Calculated properties

| compound | space group | case | experiment | functional | V/N [A^3/atom] |
|---|---|---|---|---|---|
| Ba₂Cu₂O₅ (barium copper oxide) | Pna2₁ | - | - | r2SCAN+U | 16.9 |
| Gd₃ScO₆ (gadolinium scandium oxide) | Cmc2₁ | - | - | r2SCAN+rVV10 | 13.9 |
| NdFeGe₂ (neodymium iron germanide) | Cmcm | NM calculation | - | r²SCAN | 18.7 |
| ordered Cd₀.₈Zn₀.₂Te | R3m | - | - | r²SCAN | 33.8 |
| La₄SnTe₃ (lanthanum tin telluride) | I4/mmm | - | - | r2SCAN+rVV10 | 34.2 |
| Si₃As₂O₉ | P6₃/m | - | - | HSE06+D3 | 13.1 |
| quaternary Heusler MnCoNiSn | F-43m | - | - | r²SCAN | 13.8 |
| NaTlS₂ (sodium thallium sulfide) | R3̄m | - | - | r2SCANh | 22.1 |
| CuAl2-type Ta₂Ni | - | - | volume 15.69 Å³/atom (diffraction) | r²SCAN | 15.4 |
| WRu3 | P63/mmc | - | - | r²SCAN | 14.1 |
| ordered BeGe₀.₅Si₀.₅As₂ | I4̄ | - | - | r²SCAN | 19.4 |
| Li₃PdH₂ (lithium palladium hydride) | P4/mmm | - | - | r²SCAN | 11.6 |
| LaAg6Ga2 | P4/mmm | - | - | r²SCAN | 19.4 |
| CaAg2SnS4 | P-42m | - | - | r²SCAN | 25.8 |
| SrAg₂GeS₄ | I222 | - | - | r²SCAN | 22.6 |
| PTeS₃ | P2₁/m | - | - | r2SCAN+rVV10 | 23.6 |